Computed values

Q: What does PBE give for ScTaPb2Ge2 (C2) (remark: doubtful: the cell and its end members may not have kept one structure)?
A: The excess enthalpy over a mechanical mixture of F222 ScTaGe4 and F222 ScTaPb4 is 90.50 meV per atom.

Task: estimate the r2SCAN result for the (11-20) surface of MgCdSSe (P3m1) (8.3 Å film).
Answer: surface energy 0.5 J m-2

Q: What does MACE-MPA-0 (machine-learned potential) give for the (10-10) Al5Mo surface (P6322) (4.2 Å thick layer)?
A: The surface energy is 1.8 J m-2.

Q: What does PBEsol give for Ga substituting for Pb in PbGe3 (P63mc) (1 in 8) (remark: doubtful)?
A: The average DOS within approximately ±0.4 eV of the Fermi level is 0.161 states/eV per atom.

Task: estimate the LDA result for In3Sn (Fm-3m) (remark: doubtful).
Answer: average DOS within approximately ±0.4 eV of the Fermi level 0.443 states/eV per atom

Task: estimate the PBEsol result for the (100) Cu3Mn2 surface (C2/m) (7.3 Å thick layer).
Answer: net spin moment 1.5 μ_B/atom

Task: estimate the MACE-MPA-0 (machine-learned potential) result for CsNiCl3 (P63/mmc).
Answer: volume per atom 28 Å³/atom
When CsNiCl3 (P63/mmc) is measured, the volume is 25.93 Å³/atom (100 K, diffraction).

Task: estimate the PBE result for a neutral Al vacancy (site 2 of 4) in GaAl2N3 (P3m1) (48-atom cell).
Answer: mean outward relaxation of the nearest neighbours around the defect 0.217 Å and maximum atomic displacement in the host lattice 0.219 Å

Q: What does HSE06@PBE give for Al2ClP (Pmn21)?
A: The calculated lowest direct bandgap is 2.507 eV.

Q: What does PBE+D3 give for the (11-20) AsGePZn surface (R3m) (3.9 Å thick layer)?
A: The ionisation energy is 5.4 eV.

Task: estimate the r2SCAN result for the neutral point defect V_{Ge} (next to 1 Ge and 3 Si) in Ge2Si (P3m1) (germanium-rich, 24 atoms/cell) (remark: doubtful: it includes the strain energy of another functional's geometry).
Answer: E_form 2.9 eV

Task: estimate the RPBE result for β-Co.
Answer: average DOS within approximately ±0.4 eV of the Fermi level 1.123 states/eV per atom, spin polarization P close to the Fermi level -73.63 % and maximum site-projected spin moment 1.759 μ_B
When Co (cubic close-packed (fcc), nanocrystalline, Fm-3m) is measured, the ordered moment is 1.8 μB (film, 21.6 nm, for Co, 300 K, SQUID magnetometry).